First-principles data

B1 C1 Na1 (P6_3/mmc, hexagonal), -1.5% biaxial strain in the (0001) plane
functional: PET-OMat-S (machine-learned potential)
energy relative to the unstrained cell: 7.662 meV/atom
mean in-plane stress, positive in tension: -8.831 GPa

S1 Se1 Zr1 (Pnma, orthorhombic)
functional: PET-OMAD-S (machine-learned potential)
shear modulus (Hill average): 36.84 GPa
Young's modulus (Hill average): 95.52 GPa
Poisson's ratio (Hill average): 0.296
longitudinal speed of sound in a polycrystal: 4.862 km/s
transverse speed of sound in a polycrystal: 2.615 km/s
elastic Debye temperature: 316.2 K

C1 N2 Nb2 Ta1 (Amm2, orthorhombic)
functional: r²SCAN
formation energy: -1.0 eV/atom

As1 Au2 Ca2 P1 (C2/m, monoclinic)
functional: GGA-PBEsol
bulk modulus: 74 GPa

Mn3Al2Sn (P-3m1)
functional: GGA-PBEsol
bulk modulus: 165 GPa

Li (Im-3m), +2.4% uniaxial strain along [001]
functional: WC
resistivity times mean free path, ρλ (in the basal plane): 9.633 10⁻¹⁶ Ω m²
resistivity times mean free path, ρλ (along c): 9.654 10⁻¹⁶ Ω m²

Sc2VZn (P4/mmm)
functional: HSE
remark: not the ground state; doubtful
density of states within about 0.2 eV of the Fermi level: 0.657 states/eV per atom
mean Fermi velocity: 3.725 10⁵ m/s

F2 O1 Se1 (Pca2_1, orthorhombic)
functional: r2SCAN+D3(BJ)
lattice constant a: 5.536 Å
lattice constant b: 7.453 Å
lattice constant c: 6.122 Å
density: 3.496 g/cm³
mean distance to the nearest neighbour: 1.679 Å
shortest distance from F to its first shell of neighbours: 1.734 Å
expt.: a = 5.65, b = 7.46, c = 6.24 Å (diffraction, on the paper's own axes)

MgScPdCu (F-43m)
functional: GGA-PBEsol
elastic constant C44: 51.03 GPa
Drude plasma energy (mean over directions): 6.230 eV
resistivity times mean free path, ρλ (mean over directions): 8.238 10⁻¹⁶ Ω m²
Poisson's ratio (Hill average): 0.334
longitudinal speed of sound in a polycrystal: 4.958 km/s
transverse speed of sound in a polycrystal: 2.473 km/s

Hf2 Si2 Ta1 Zr1 (Fmm2, orthorhombic)
functional: GGA-PBEsol
formation energy: -0.8 eV/atom

As1 Ge5 Ti3 (C2, monoclinic)
functional: r2SCAN+SOC
formation energy: -0.4 eV/atom

Ir3 Ti1 (R-3m, rhombohedral)
functional: r²SCAN
elastic constant C33: 653.3 GPa
elastic constant C44: 158.0 GPa
Poisson's ratio (Hill average): 0.262
longitudinal speed of sound in a polycrystal: 5.585 km/s
transverse speed of sound in a polycrystal: 3.170 km/s
elastic Debye temperature: 431.7 K

Cu1 Hf1 In1 Pd1 (F-43m, cubic)
functional: r²SCAN
remark: without LO-TO splitting
highest zone-center phonon: 160 cm-1

Al1 As1 Hg1 Se1 Te3 (P1, triclinic)
functional: GGA-PBEsol
volume: 30 Å³/atom

Ba2NiLi (R3m)
functional: r²SCAN
volume: 37 Å³/atom

Cd1 Mg3 S1 Te4 Zn1 (Cm, monoclinic)
functional: HSE
formation energy: -0.9 eV/atom

Co2 Rh1 Ti3 (P4/mmm, tetragonal)
functional: r²SCAN
remark: doubtful
volume: 14 Å³/atom

Ag2 Cd1 O4 Pb1 (I-42m, tetragonal)
functional: HSE
volume: 17 Å³/atom

ordered MgS0.5Se0.5 (P-4m2, tetragonal), -2.4% uniaxial strain along [001]
functional: r²SCAN
energy relative to the unstrained cell: 1.237 meV/atom
uniaxial stress, positive in tension: -0.636 GPa

Pt1 Se8 Ti3 (P-3m1, trigonal)
functional: r2SCAN+rVV10
remark: doubtful: it includes the strain energy of another functional's geometry
formation energy: -1.1 eV/atom

C1 La1 N2 O2 Y1 (P3m1, trigonal)
functional: GGA-PBEsol
volume: 15 Å³/atom

Ca6 Ga1 In1 O2 (Fm-3m, cubic), at 1 GPa
functional: r²SCAN
lowest optical phonon at the zone centre (negative if imaginary): 46.11 cm⁻¹

L12 PtPd3 (Pm-3m, cubic), -3% biaxial strain in the (001) plane
functional: HSE
volume: 15 Å³/atom

ordered Hf0.5Zr0.5Au (P4mm, tetragonal)
functional: GGA-PBEsol
lowest optical phonon at the zone centre (negative if imaginary): 95.78 cm⁻¹
resistivity from phonons at 300 K (in the basal plane): 13.49 μΩ cm
resistivity from phonons at 300 K (along c): 19.71 μΩ cm
electron-phonon coupling constant λ: 0.252
electrons' mean free path at 300 K: 9.116 nm